DFT results

BaAg2Sb4 (Fddd) / DFT (PBEsol) / minimum optical phonon frequency ω_min at the Γ point (imaginary modes negative): -30.94 cm^-1
Rh3PtAl4 (Pmmm), under 1.5 GPa pressure / r2SCAN meta-GGA / minimum optical phonon frequency ω_min at the Γ point (imaginary modes negative): 98.10 cm^-1
Mg2ZnCdTi2O8 (Imm2) / SevenNet-l3i5 (machine-learned potential) / minimum optical phonon frequency ω_min at the Γ point (imaginary modes negative): -98.13 cm^-1
wakefieldite (YVO4) / r2SCAN meta-GGA / minimum optical phonon frequency ω_min at the Γ point (imaginary modes negative): 92.48 cm^-1 / average κ_L at 300 K: 9.415 W/(m·K) / κ_L perpendicular to c at 300 K: 8.257 W/(m·K) / lattice thermal conductivity parallel to c (300 K): 11.73 W/(m·K) / lattice thermal conductivity (κ_xx + κ_yy + κ_zz)/3 at 300 K with one isotope per element: 9.425 W/(m·K) [experiment: thermal conductivity 9.5 W/(m K) (single crystal, along c, undoped, approximate literature average), thermal conductivity 8.9 W/(m K) (in the basal plane, 295 K, quasi-one-dimensional flash method), thermal conductivity 12.1 W/(m K) (along c, 295 K, quasi-one-dimensional flash method)]
Ru5Ni (P-6m2), +1.2% uniaxial deformation along [1-100] / PET-OMat-S (machine-learned potential) / minimum optical phonon frequency ω_min at the Γ point (imaginary modes negative): 82.14 cm^-1
PbZn3S4 (P-43m) / DFT (PBEsol) / minimum optical phonon frequency ω_min at the Γ point (imaginary modes negative): 53.56 cm^-1 / ⟨ε_∞⟩: 7.070 / n_∞ (orientational average): 2.659 / refractive index difference n_e − n_o: 0.000
PtSeO4 (I-4) / MACE-MPA-0 (machine-learned potential) / minimum optical phonon frequency ω_min at the Γ point (imaginary modes negative): 142.0 cm^-1
CaHgNi4 (F-43m) / PET-OMat-S (machine-learned potential) / minimum optical phonon frequency ω_min at the Γ point (imaginary modes negative): 93.44 cm^-1
K2Li2ThO4 (C2/m) / MACE-MPA-0 (machine-learned potential) / minimum optical phonon frequency ω_min at the Γ point (imaginary modes negative): 84.72 cm^-1
Sc6As3TeSe2 (C2/m) / SevenNet-0 (machine-learned potential) / minimum optical phonon frequency ω_min at the Γ point (imaginary modes negative): 64.95 cm^-1
KNa2As (Fm-3m) / DFT (PBEsol) / minimum optical phonon frequency ω_min at the Γ point (imaginary modes negative): 98.50 cm^-1
Pt2PdAl (Fmmm) / MACE-MPA-0 (machine-learned potential) / minimum optical phonon frequency ω_min at the Γ point (imaginary modes negative): 46.21 cm^-1